When Al<sub>2</sub>NP (Pmc2<sub>1</sub>) (at 8 GPa) is calculated with r2SCAN meta-GGA, the lattice constant a is 3.406 Å, the lattice constant b is 5.932 Å, the lattice constant c is 5.518 Å, the density is 2.948 g/cm³, the mean distance to the nearest neighbour is 1.991 Å and the shortest distance from Al to its first shell of neighbours is 1.881 Å. When Mg2Si2P3Bi (C2) is calculated with DFT (PBEsol), the mean electron effective mass is 0.28 electron masses. When Y2RuSi2 (P4/mbm) is calculated with r²SCAN+rVV10, the formation energy is -0.84 eV per atom. We ran r²SCANh on Au<sub>2</sub>Cs<sub>3</sub>Br (Immm) and found that its calculated smallest direct gap is 3.472 eV. When IrNbTa<sub>2</sub> (P4<sub>2</sub>/mmc) is calculated with DFT (PBEsol) (remark: without LO-TO splitting), the highest zone-center phonon frequency is 311 cm⁻¹. When TaSeS (phase not stated) is measured, the band gap is 0 eV (a metal, no gap). When TaSeS (P2/m) is calculated with HSE06 hybrid DFT, the calculated band gap is 0.00 eV. We ran MACE-MPA-0 (machine-learned potential) on InPdHf (Cmcm) and found that its formation energy is -0.50 eV per atom. We ran r2SCAN meta-GGA on BiRb<sub>2</sub>SbO<sub>4</sub> (C2) (under uniaxial strain of -1.5% in the [100] direction) and found that its volume is 21.1 Å³ per atom. When Ni<sub>2</sub>ZrSc (Cmmm) is calculated with HSE06 hybrid DFT, the density of states within about 0.4 eV of the Fermi level is 0.640 states/eV per atom. We ran DFT-LDA on Ga<sub>2</sub>ZnAgLa (F222) and found that its density of states within about 0.4 eV of the Fermi level is 0.432 states/eV per atom. When TiZrRa<sub>2</sub>O<sub>6</sub> (Fm-3m) is calculated with PET-MAD-S 1.6 (machine-learned potential), the volume is 14.4 Å³ per atom. When ordered Ga<sub>0.875</sub>Al<sub>0.125</sub>S (P3m1) is calculated with PET-MAD-S 1.6+D3(BJ) (machine-learned potential), the lowest optical phonon at the zone centre (negative if imaginary) is 14.97 cm⁻¹. We ran PET-MAD-S 1.6 (machine-learned potential) on AgLaMgNa (F-43m) and found that its volume is 26.5 Å³ per atom. When ZrHfCSb (P6<sub>3</sub>mc) is calculated with DFT (PBEsol) (remark: without LO-TO splitting), the highest zone-center phonon frequency is 570 cm⁻¹. When LaAt<sub>3</sub> (Cmcm) is calculated with rev-vdW-DF2, the volume is 43.4 Å³ per atom. We ran DFT (PBEsol) on SrCs<sub>2</sub>F<sub>4</sub> (I4/mmm) (at 2 GPa) and found that its calculated band gap is 5.92 eV. In experiments on Ga2O3 (R-3c), the refractive index is 2.01 (film, 269 nm, at 633 nm, spectroscopic ellipsometry). In experiments on unstrained Ga2O3 (α, corundum, R-3c), the electronic permittivity is 3.69. We ran r2SCAN meta-GGA on α-Ga2O3 (R-3c) (-3.6% biaxial strain in the (10-10) plane) and found that its lowest optical phonon at the zone centre (negative if imaginary) is 163.6 cm⁻¹, its mean electronic relative permittivity is 3.936 and its long-wavelength refractive index (mean over directions) is 1.984. We ran PET-OMat-S (machine-learned potential) on SnCa<sub>4</sub>As (P4/mmm) and found that its lowest optical phonon at the zone centre (negative if imaginary) is 87.22 cm⁻¹. When Sr<sub>6</sub>AsN (C2/m) is calculated with r²SCAN+D3(BJ), the volume is 39.1 Å³ per atom. When BaMgPd2In2 (P-3m1) is calculated with PET-OMAD-S (machine-learned potential), the bulk modulus is 52 GPa. When AuAgPt<sub>2</sub> (P2/m) (+1% biaxial strain parallel to (001)) is calculated with EAM (force field) (remark: without LO-TO splitting), the highest zone-center phonon frequency is 186 cm⁻¹. We ran HSE06 hybrid DFT on LuS<sub>2</sub> (C2/m) and found that its calculated band gap is 2.87 eV. We ran DFT (PBEsol) on ZrSrP<sub>2</sub>O<sub>8</sub> (P-3) and found that its density is 3.655 g/cm³, its mean distance to the nearest neighbour is 1.677 Å, its lattice constant a is 5.245 Å, its lattice constant c is 7.034 Å and its mean distance from the Zr site to its 6 nearest neighbours is 2.058 Å. We ran DFT (PBEsol) on Ga<sub>5</sub>InP<sub>5</sub>As (P3m1) (remark: doubtful) and found that its static dielectric constant is 13.5.